Computed values

1. xenotime thulium orthophosphate: PBEsol, harmonic, on the crystal relaxed again in that (remark: without LO-TO splitting) highest zone-center phonon frequency 1048 cm⁻¹ [observed: highest zone-centre phonon 1065 cm⁻¹ (single crystal, 295 K, polarised Raman scattering)]
2. 211 MAX phase AlNb<sub>2</sub>C: vdW-DF-cx (remark: without LO-TO splitting) highest zone-center phonon frequency 649 cm⁻¹
3. CsCl-type thallium(I) iodide: vdW-DF3-opt2 (remark: without LO-TO splitting) highest zone-center phonon frequency 35 cm⁻¹ [observed: zone-centre TO phonon 52 cm⁻¹ (CsCl type)]
4. scheelite-type calcium molybdate: r2SCAN, harmonic (remark: without LO-TO splitting) highest zone-center phonon frequency 895 cm⁻¹ [observed: highest zone-centre phonon 877 cm⁻¹ (Raman spectroscopy)]
5. 3C-silicon carbide (space group F-43m, No. 216): vdW-DF3-opt2 (remark: without LO-TO splitting) highest zone-center phonon frequency 781 cm⁻¹ [observed: highest zone-centre phonon 797.5 cm⁻¹ (3C (zinc blende), 292 K, FTIR reflectance)]
6. ZrS3 (space group P21/m): BEEF-vdW (remark: without LO-TO splitting) highest zone-center phonon frequency 526 cm⁻¹ [observed: highest zone-centre phonon 527 cm⁻¹ (monoclinic ZrS3 type, Raman spectroscopy)]
7. cubic BaF2 (space group Fm-3m): vdW-DF2 (remark: without LO-TO splitting) highest zone-center phonon frequency 238 cm⁻¹ [observed: highest zone-centre phonon 240.9 cm⁻¹ (fluorite, single crystal, 300 K, Raman spectroscopy)]
8. rock-salt CaO (space group Fm-3m): AM05 (remark: without LO-TO splitting) highest zone-center phonon frequency 263 cm⁻¹ [observed: highest zone-centre phonon 311 cm⁻¹]